Calculated properties

With PBE, we obtain for tetragonal AgCuMn₂Sb₂ (space group P-4m2) (+1.5% biaxial strain in the (001) plane) a net magnetic moment of 0.0 μB per atom.
Calculations on orthorhombic Ga₇P₆As (space group Imm2) with MACE-MPA-0 (machine-learned potential) yield a bulk modulus of 79 GPa.
With rVV10, we obtain for rutile WO2 (space group P42/mnm) (at 2.5 GPa) a volume of 11 Å³ per atom. Experiment gives WO2 (P21/c) at ambient pressure a volume of 11.09 Å³/atom (diffraction).
With LDA, we obtain for a two-dimensional crystal of SnGeSeTe (+3% uniaxial strain along a shortest lattice vector, other dimensions held) (remark: doubtful) an electron affinity of 4.4 eV.
Calculations on orthorhombic MnFePtNi (space group Pmmm) (+3% uniaxial strain along [100], other dimensions held) with LDA yield a density of states within about 0.2 eV of the Fermi level of 1.261 states/eV per atom, a spin polarisation near the Fermi level of -20.39 % and a largest spin moment on one atom of 3.088 μB.
Calculations on trigonal ZrSSe (space group P3m1) with PBE+D3(BJ) yield an elastic constant C33 of 47.59 GPa and an elastic constant C44 of 13.39 GPa.
Calculations on orthorhombic FeCoPtNi (space group Pmmm) with rSCAN yield a net magnetic moment of 1.5 μB per atom. In experiments on FeCoPtNi (alloy, Fm-3m), the saturation moment per atom is 1.452 μB (50 K, isothermal magnetization).
With optB88-vdW+U, we obtain for cubic Rb₂MnF₆ (dirubidium hexafluoromanganate) (space group Fm-3m) (-1.6% biaxial strain in the (111) plane) a net magnetic moment of 0.3 μB per atom.
With HSE06@PBE, we obtain for trigonal NaAgCl₂ (space group P-3m1) (-1.5% biaxial strain in the (0001) plane) a calculated smallest direct gap of 3.118 eV.
With LDA, we obtain for CuAu-ordered Ga₀.₅Al₀.₅N (remark: doubtful: it includes the strain energy of another functional's geometry) a formation energy of -1.3 eV per atom.
Calculations on PtNi3 (space group R-3m) (no spin) with PBEsol yield an energy relative to the ferromagnetic start of 53.93 meV per Ni atom.
Calculations on cubic Ca₃SbN (space group Pm-3m) (+2% uniaxial strain along [110], other dimensions held) with PBE yield a lowest optical phonon at the zone centre (negative if imaginary) of 94.24 cm⁻¹.
Calculations on orthorhombic Ga₃AlP₂Bi₂ (space group Amm2) with MACE-MPA-0 (machine-learned potential) (remark: doubtful: it relaxed to a cell whose proportions differ from the given one's by over 8%) yield a formation energy of -0.1 eV per atom.
With HSEsol, we obtain for β-Mg3As2 (space group P-3m1) a calculated smallest direct gap of 1.643 eV. Experiment gives Mg3As2 (cubic, Ia-3) a band gap of 2.6 eV.
With Tersoff (force field), we obtain for cubic diamond (carbon) a volume of 6 Å³ per atom. In experiments on C (Fd-3m), the volume is 5.67 Å³/atom (diffraction).
With rev-vdW-DF2, we obtain for orthorhombic Al₃NSb₂ (space group Immm) a density of states within about 0.2 eV of the Fermi level of 0.284 states/eV per atom.
Calculations on hexagonal SnC₆ (space group P6/mmm) with LDA (remark: doubtful: it includes the strain energy of another functional's geometry) yield a formation energy of 0.3 eV per atom.
Calculations on a sheet of WMoSe3Te with PBEsol (remark: doubtful) yield an ionization potential of 5.3 eV.
With PBEsol, we obtain for wurtzite HgTe (space group P63mc) (started as wurtzite) a formation energy of -0.1 eV per atom. In the lab, HgTe (F-43m) shows a formation enthalpy of -7.6 kcal/mol (298 K).
Calculations on monoclinic BaCa₇Zn₄S₁₂ (space group Pm) (on the lattice of BaSr7Zn4S12) with HSE06@PBE yield a calculated band gap of 3.4 eV.
With PBE, we obtain for monoclinic InGaTe₃ (space group C2/m) a formation energy of -0.2 eV per atom.
Calculations on Mn3IrAl3Sn (space group P-6m2) (-2.4% biaxial strain in the (0001) plane, other dimensions held) with PBE yield a net magnetic moment of 0.7 μB per atom.
Calculations on orthorhombic Zn₂Hg₂S₃Se (space group Pmm2) (-0.8% uniaxial strain along [100]) with SevenNet-l3i5+D3(BJ) (machine-learned potential) yield an energy relative to the unstrained cell of 0.214 meV/atom and a uniaxial stress, positive in tension of -0.382 GPa.
Calculations on tetragonal CrOsO₆ (space group P4/mbm) (+1% biaxial strain in the (001) plane) with PET-OMat-S (machine-learned potential) yield a volume of 13 Å³ per atom.